- Pd2Ni3Co3 (space group Pmmm, #47): DFT (PBEsol) formation energy 0.1 eV per atom
- Zn2NiCa2 (space group Immm, #71): DFT (r2SCAN) (remark: doubtful: it includes the strain energy of another functional's geometry) formation energy -0.2 eV per atom
- NiSrBr6 (space group R-3, #148): DFT (r2SCAN) formation energy -1.1 eV per atom
- Sn2Mn (space group P4/mmm, #123): PET-OMat-S (machine-learned potential) (remark: not the ground state) formation energy 0.1 eV per atom; vs experiment: Sn2Mn (tetragonal, I4/mcm): formation enthalpy = -27.4 kJ/mol (298 K)
- Sn2HfZr2Se10 (space group P3m1, #156): r2SCAN+rVV10 formation energy -1.1 eV per atom
- In2BiTe (space group R-3m): DFT-LDA formation energy -0.1 eV per atom
- C12H8AgN5S3 (space group C2, #5): rVV10 (remark: doubtful: it relaxed to a cell whose proportions differ from the given one's by over 8%) formation energy 0.1 eV per atom
- AlNi6S2 (space group I4mm, #107): DFT (r2SCAN) formation energy -0.4 eV per atom
- Pt3WS8 (space group C2/m, #12): r2SCAN+rVV10 formation energy -0.5 eV per atom
- Y4Ni4Ga (space group C2/m): DFT (PBEsol) formation energy -0.5 eV per atom
- Ni3Rh2 (space group I4/mmm, #139): revTPSS (remark: doubtful) formation energy 0.1 eV per atom
- InCr (space group P4/nmm, #129): hybrid DFT (HSE06) (remark: not the ground state; doubtful) formation energy 0.9 eV per atom
- VNaBr6 (space group F-43m, #216): rSCAN formation energy -1.1 eV per atom
- Au2PtSc (space group P4/mmm, #123): SevenNet-0 (machine-learned potential) formation energy -0.8 eV per atom
- AlTi3 (space group P63/mmc, #194): AM05 (remark: doubtful: it includes the strain energy of another functional's geometry) formation energy -0.3 eV per atom; vs experiment: formation enthalpy = -96 kJ/mol
- Al4RuNi2 (space group R3m, #160): hybrid DFT (HSE06) formation energy -0.2 eV per atom
- GeSnSTe (space group I-4m2, #119): DFT (PBEsol) formation energy -0.2 eV per atom
- CuZn3Ir4V4 (space group I4mm, #107): DFT (r2SCAN) formation energy -0.4 eV per atom
- TiIr2Al5 (space group I4/mmm): BEEF-vdW formation energy -0.7 eV per atom
- InCr4Mo (space group F-43m, #216): hybrid DFT (HSE06) formation energy 0.9 eV per atom
- ScKTe2 (space group R-3m, #166): MS1 formation energy -1.4 eV per atom
- InGa2AlAs4 (space group P-42m): hybrid DFT (HSE06) formation energy -0.5 eV per atom
- InZnAuSe3 (space group Cm, #8): SOGGA formation energy -0.3 eV per atom
- ScLuO3 (space group R3m, #160): DFT (r2SCAN) formation energy -3.8 eV per atom